tetragonal Cu₃Ta (P4/mmm) | DFT (PBEsol) | volume: 13 Å³ per atom
rhombohedral ordered Ga₀.₆In₀.₄As₀.₈Sb₀.₂ (R3m) | DFT (PBEsol) | shear modulus (Hill average): 28.51 GPa | Young's modulus (Hill average): 73.36 GPa | elastic constant C11: 95.97 GPa | elastic constant C12: 39.43 GPa | elastic constant C13: 32.67 GPa | elastic constant C33: 114.8 GPa
rhombohedral CCuNSe (R3m) | HSE06 hybrid DFT | calculated smallest direct gap: 3.371 eV
tetragonal Na₂SnTe₄Zn (I4̄) | HISS+SOC | calculated smallest direct gap: 2.154 eV | hole mass (harmonic mean over directions): 0.397 m_e
Ca2Nb2O7 (Cmc21), on the lattice of Sr2Nb2O7 | SevenNet-0 (machine-learned potential) | lowest optical phonon at the zone centre (negative if imaginary): -30.78 cm⁻¹
monoclinic AlAs₂In₂N (Cm) | vdW-DF3-opt2 | density of states within about 0.2 eV of the Fermi level: 0.036 states/eV per atom
orthorhombic Ge₆Hf₂Ti (C222) | optPBE-vdW | volume: 18 Å³ per atom
A15 PtV₃ | DFT-LDA | calculated band gap: 0.0 eV [observed: band gap = 0 eV (a metal, no gap)]
tetragonal InN₃Sc₂ (I4/mmm), biaxially strained by +1.5% in the (001) plane | SCAN | volume: 12 Å³ per atom
hexagonal PtS₂ (P6₃mc) | PET-MAD-S 1.6+D3(BJ) (machine-learned potential) | mean lattice thermal conductivity at 300 K: 130.1 W/(m K) | lattice thermal conductivity across the c axis at 300 K: 192.3 W/(m K) | lattice thermal conductivity along the c axis at 300 K: 5.655 W/(m K) | mean lattice thermal conductivity at 300 K with a single isotope of each element: 139.2 W/(m K) [observed: PtS2 (P-3m1): thermal conductivity = 85.6 W/(m K) (film, 4 nm, in the basal plane, 295 K, optothermal Raman)]
tetragonal Au₄Ti (I4/m) | PBEsol+DMFT | largest lasting moment of a d shell in the paramagnet: 0.341 μB | largest instantaneous moment of a d shell: 1.684 μB | mass enhancement of the quasiparticles: 1.295
Zr3Pt6Fe2Co (C2/m) | PET-OMat-S (machine-learned potential) | volume: 16 Å³ per atom
PtCl3I (C2/m), -1.2% biaxial strain in the (001) plane | rVV10 | energy relative to the unstrained cell: 1.458 meV/atom | mean in-plane stress, positive in tension: -0.783 GPa
monoclinic Ca₅SrTe₆ (C2/m) | DFT (PBEsol) (remark: doubtful) | mean electron mass: 0.34 electron masses
cubic Al₄ScTa (F4̄3m) | HSE06 hybrid DFT (remark: without LO-TO splitting) | top optical phonon: 528 cm⁻¹
triclinic AlBr₅H₂ (P1) | r2SCAN+D4 | volume: 28 Å³ per atom
cubic Ni₂Ta (Fd3̄m) | SevenNet-l3i5 (machine-learned potential) | volume: 13 Å³ per atom [observed: Ni2Ta (I4/mmm): volume = 13.11 Å³/atom (diffraction)]
MnBeZn2O4 (I-42m) | r2SCAN+rVV10 | hole mass (harmonic mean over directions): 2.798 m_e | largest spin moment on one atom: 4.164 μB
spinel ZnGa2O4 (Fd-3m) | GFN1-xTB (tight binding) | lowest optical phonon at the zone centre (negative if imaginary): 69.85 cm⁻¹
tetragonal Ni₃WZn₂ (P4/mmm) | optB88-vdW | density of states within about 0.4 eV of the Fermi level: 0.552 states/eV per atom
orthorhombic Au₅Os (Cmmm) | mBEEF | volume: 16 Å³ per atom
CsCl-type FeSi, biaxially strained by +2% in the (111) plane, cell otherwise fixed | HSE06 hybrid DFT | density of states within about 0.2 eV of the Fermi level: 0.050 states/eV per atom | energy relative to the unstrained cell: 14.72 meV/atom | mean in-plane stress, positive in tension: 11.09 GPa
tetragonal COV₂ (I4₁/amd) | DFT (PBEsol) | volume: 9 Å³ per atom
triclinic AuInTe₂ (P1) | HSE06 hybrid DFT | volume: 33 Å³ per atom
Hf2ZrGa3 (Cmmm), +1.5% biaxial strain in the (001) plane | DFT (PBEsol) | volume: 18 Å³ per atom
triclinic Al₂CdSeTe₃ (P1) | r2SCAN meta-GGA | energy of formation: -0.7 eV per atom
orthorhombic Pd₄SrZn (Cmmm) | r2SCAN+SOC | density of states within about 0.4 eV of the Fermi level: 0.458 states/eV per atom
tetragonal ordered Mg₀.₂Cd₀.₈Te (I4̄) | DFT-LDA | hole mass (harmonic mean over directions): 0.181 m_e
vacancy-ordered double perovskite Br₆Cs₂Hf, relaxed from Fm-3m | r2SCAN meta-GGA | volume: 37 Å³ per atom
rhombohedral Ni₃S₂ | DFT (PBEsol) (remark: without LO-TO splitting) | top optical phonon: 369 cm⁻¹ [observed: highest zone-centre phonon = 351 cm⁻¹ (Raman)]
rhombohedral AlTi₃Zr₂ (R3̄m) | DFT (PBEsol) | bulk modulus: 110 GPa
In2Ga2S3Se (R3m), +1% biaxial strain in the (0001) plane | HSE06+D3(BJ) | calculated smallest direct gap: 1.495 eV | energy relative to the unstrained cell: 1.702 meV/atom | mean in-plane stress, positive in tension: 1.122 GPa